Calculated properties

FeB-type HfSi (100) (Pnma, no. 62), film thickness 6.8 Å
functional: LDA
workfunction: 2.74 eV

LiNbO3 (lithium niobium oxide) (C2/c, no. 15)
functional: HSEsol
calculated electronic band gap: 5.03 eV
lab value: LiNbO3 (R3c): optical gap = 3.81 eV (powder, direct allowed Tauc fit, UV-Visible Tauc plot)

Mg8O7N (P4/mmm, no. 123), far configuration
functional: SCAN
total magnetization of the cell: 2 μ_B
largest local spin magnetic moment μ_spin: 0.529 μ_B

Hf4C3N (Pm-3m, no. 221), neutral point defect V(C), 32-atom supercell
functional: PBE
N(E) within ~0.4 eV of E_F: 0.199 states/eV per atom

Mg2Hg2STe3 (Pmm2, no. 25)
functional: PBEsol+U
volume per atom: 31.2 Å³/atom

LiInO2 (lithium indium oxide) (R-3m, no. 166)
functional: PBEsol
remark: doubtful
directionally averaged hole effective mass (harmonic mean): 1.095 m0

CdI2-type PtSe2
functional: LDA
remark: doubtful: it includes the strain energy of another functional's geometry
formation energy: -0.41 eV/atom

PdGa5 (I4/mcm)
functional: r2SCAN
unit-cell edge length a: 6.429 angstrom
lattice constant c: 9.927 angstrom
lab value: a = 6.435, c = 9.987 Å (powder XRD)

MgAlB4 (magnesium aluminum boride) (Immm, no. 71), (100) surface, film thickness 9.1 Å
functional: PBEsol
workfunction: 4.67 eV

HfZrGe2O8 (I-4, no. 82), neutral point defect Li(i), 24-atom supercell
functional: PBE
largest displacement magnitude among host-lattice atoms: 0.196 angstrom

InGaAlSb3 (indium gallium aluminum antimonide) (P1, no. 1), point defect Sn(In) (site 1 of 2), substitution level 1/4
functional: r2SCAN
unit-cell edge length a: 4.452 angstrom
cell parameter along the b axis: 7.291 angstrom
lattice constant c: 11.80 angstrom
mean dopant–neighbour distance over the 4 closest atoms: 2.880 angstrom
per-atom volume change ΔV/V_0: 1.031 %

GeSiO4 (I-4, no. 82), point defect Ga(Si), +2.25% biaxial strain in the (001) plane, 1/4 doping
functional: r2SCAN
total magnetization of the cell: 1 μ_B
largest local spin magnetic moment μ_spin: 0.188 μ_B